Calculated properties

[GGA-PBEsol] C14 Laves phase CaLi2, (10-10) surface plane, 15.9 Å film: work function = 2.9 eV
[GGA-PBEsol] CoSn2 (space group I4/mcm), (101) surface plane, 10.2 Å film: work function = 4.4 eV
[WC] fcc Zr, (001) surface plane, 4.5 Å film: work function = 4.0 eV [expt.: Zr (α, P63/mmc): work function = 4.05 eV]
[r²SCAN] TiPS3 (space group R-3), sheet, 2 layers (remark: doubtful): work function = 4.1 eV
[r²SCAN] TaVN (space group P4/nmm), (100) surface plane, 6.1 Å film (remark: doubtful): work function = 3.9 eV
[GGA-PBE] NiAl5 (space group C2/m), (100) surface plane, 20.0 Å film: work function = 4.1 eV
[GGA-PBEsol] GaAl4 (space group C2/m), (001) surface, 12.1 Å film: work function = 4.1 eV
[GGA-PBEsol] FeAlF5 (space group Immm), (100) surface plane, 5.4 Å film: work function = 4.4 eV
[GGA-PBE] TiTaS2 (space group Imm2), (100) surface plane, 4.9 Å film: work function = 4.0 eV
[GGA-PBE] Pt3NiAl6 (space group P3m1), (11-20) surface, 6.2 Å film: work function = 4.6 eV
[GGA-PBEsol] rock-salt ScN, (001) surface plane, 11.2 Å film: work function = 3.6 eV
[LDA] SrAl4 (space group I4/mmm), (100) surface plane, 13.2 Å film: work function = 3.8 eV [expt.: SrAl4 (body-centred tetragonal, I4/mmm): work function = 3.05 eV (film, (001) face, UPS secondary electron cutoff)]
[PBE+D3(BJ)] PbTl2GeTe2 (space group R3m), sheet, 2 layers: work function = 5.0 eV
[optB88-vdW] NaAuPb (space group Fmmm), (110) surface plane, 4.9 Å film: work function = 3.6 eV
[LDA] FeCo2Pd2 (space group C2/m), (001) surface plane, 10.4 Å film: work function = 4.8 eV
[revPBE] Ni2Ge (space group P6_3/mmc), (11-20) surface plane, 7.9 Å film: work function = 4.5 eV
[rev-vdW-DF2] TaMoO4 (space group Pm), sheet, 2 layers: work function = 7.5 eV
[PBEsol+U] CuSnO2 (space group P4mm), sheet, 1 layer (remark: doubtful): work function = 5.4 eV
[GGA-PBEsol] Bi3SbSe3Te3, substitutional Ti impurity at the Bi site (site 1 of 3) in a sheet, 1 in 6 (remark: doubtful): work function = 4.7 eV
[revPBE] Ge (space group P6_3/mmc), (0001) surface plane, 7.4 Å film: work function = 3.6 eV [expt.: Ge (Fd-3m): work function = 4.76 eV]
[PBE+D3(BJ)] HfTe5 (space group Cmcm), sheet, 2 layers: work function = 4.4 eV
[optB88-vdW] YGa2, (11-20) film, about 8 Å thick, with Li for the outermost Ga: work function = 3.6 eV
[LDA] beta-tin Si (space group I41/amd), (001) surface, 10.6 Å film: work function = 4.6 eV [expt.: Si (Fd-3m): work function = 4.85 eV (single crystal, (001) face, 2x1 reconstructed clean surface)]
[GGA-PBE] WGeSi (space group Cmcm), (010) surface plane, 12.1 Å film: work function = 4.3 eV